crystal; space group; case; method; atomic volume [Å³ per atom]; measured
rubidium magnesium antimonide (RbMg₄Sb₃); P4/mmm; P = 2 GPa; HSE06; 29.1; -
hafnium tin zirconium oxide (HfSn₃Zr₄O₂); Fmmm; -; mBEEF; 19.3; -
scandium aluminum gallium nitride (ScAl₂GaN₄); Pmm2; -; PET-MAD-S 1.6 (machine-learned potential); 11.6; -
CaZrP₂O₈; C2/m; -; r2SCAN+D3(BJ); 12.9; -
zinc-blende SiGe; F-43m; +2.4% biaxial strain in the (111) plane; PET-OMAD-S (machine-learned potential); 22.0; -
Al₃As₂Sb; I4̄m2; P = 2 GPa; HSEsol; 23.8; -
mercury magnesium sulfide (Hg₂Mg₃S₅); R3m; -; PBEsol; 23.6; -
V3Mo5; P4/mmm; -1% biaxial strain in the (001) plane; PBEsol; 14.2; -
ZrNi₅ intermetallic; Cmmm; -; EAM (force field); 12.0; -
BaSbO₂Cl; Cmcm; -; MACE-MPA-0 (machine-learned potential); 21.9; volume = 20.63 Å³/atom (diffraction)
ScAgSe2; C2/m; -; PET-OMat-S+D3(BJ) (machine-learned potential); 22.6; -
BaLaPt2Zn2; P-3m1; -; MACE-MPA-0 (machine-learned potential); 25.1; -
In₄Al₃As₂Sb₅; R3m; -; MACE-MPA-0 (machine-learned potential); 31.4; -
Ba2AuSb; Fm-3m; -; r²SCAN; 35.3; -
Mo₂Ru intermetallic; I4/mmm; -; PET-MAD-S 1.6 (machine-learned potential); 15.1; -
hafnium iridium germanide (HfIrGe₂); P4/nmm; -; HSE06; 17.0; -
HgTe; P63/mmc; -; PET-MAD-S 1.6 (machine-learned potential); 28.9; HgTe (F-43m): volume = 33.85 Å³/atom (diffraction)
rubidium potassium cadmium phosphide (RbKCd₂P₂); P3̄m1; -; BEEF-vdW; 30.6; -
VWC; P31m; -; HSE06; 11.4; -
NbPtIr₄ intermetallic; F4̄3m; -; HSE06; 15.5; -
lithium barium magnesium silicide (Li₂BaMg₂Si₂); R3̄m; -; r²SCAN; 22.5; volume = 22.52 Å³/atom (293 K, diffraction)
In₆N₂P₂SbAs; P1; -; r²SCAN; 23.5; -
BeCdSi₂As₄; I4̄; -; PBEsol; 21.2; -
scandium silver antimonide (ScAg₂Sb); P4/mmm; -; OFR2; 19.7; -
B2 PdIn; -; -; PET-OMAD-S (machine-learned potential); 17.1; -
Ta4Pt; R-3m; -; r²SCAN; 17.3; -
lead zinc sulfide (Pb₄ZnS₅); I4̄m2; -; PBEsol; 30.7; -
CaAg₃Ga₂ intermetallic; Cmmm; -; r2SCAN+D3(BJ)-ATM; 19.2; -
VPt3Zn2; P4/mmm; -; r2SCAN+D3(BJ)-ATM; 14.0; -
MnN; I4/mmm; -; HSE03; 9.4; -
GeP₂; Pa3̄; -; r2SCAN+D3(BJ)-ATM+SOC; 17.4; -
GeSi3C3Sn; Pmm2; -; rVV10; 15.7; -